Calculated properties

We ran DFT (PBEsol) on the (11-20) surface plane of trigonal ordered AlP0.5Sb0.5 [P3m1] (12.3 Å film) and found that its computed direct band gap is 0.896 eV.
When a 2D sheet of trigonal Sc2Ge2S5 [P-3m1] (2 layers) is calculated with DFT (PBE), the computed direct band gap is 0.996 eV.
We ran vdW-DF-cx on a sheet of WSSe [P-3m1] (2 layers) and found that its computed direct band gap is 1.234 eV. Experimentally, WSSe (alloy, P63/mmc) has an optical gap of 1.77 eV (1 layer, micro-photoluminescence peak).
When a thin (11-20)-oriented layer of ordered TaAs0.5P0.5 (about 10 Å thick, with Sb for the outermost As) is calculated with HSE06 hybrid DFT (remark: doubtful: the gap is so narrow that the bands may be crossed or inverted), the computed direct band gap is 0.177 eV.
When Zn2STe [R3m] is calculated with HSE06@PBE, the computed direct band gap is 1.137 eV.
When the (001) surface of SnSe2 [Fd-3m] (5.5 Å film) is calculated with HSE06@PBE, the computed direct band gap is 1.441 eV. In experiments on bulk SnSe2 (P-3m1), the smallest direct gap is 1.62 eV (optical measurement).
When the (100) surface plane of orthorhombic CsCNS [Pnma] (4.0 Å film) is calculated with PBE0@PBE, the computed direct band gap is 5.969 eV.
We ran DFT (PBEsol) on the (110) surface of tetragonal LaVO4 [I41/amd] (7.9 Å film) and found that its computed direct band gap is 2.908 eV.
When the (11-20) surface plane of trigonal Ga2InAs2Sb [P3m1] (4.3 Å film) is calculated with DFT (PBE), the computed direct band gap is 1.517 eV.
When monoclinic K6Cl5Br [P2/m] is calculated with HSE06 hybrid DFT, the computed direct band gap is 5.935 eV.
We ran DFT-LDA on a 2D sheet of trigonal SnSSe [P3m1] (1 layer) and found that its computed direct band gap is 1.340 eV.
When monoclinic ordered Ge0.5Si0.5O2 [Pc] is calculated with HSE06@PBE, the computed direct band gap is 5.984 eV.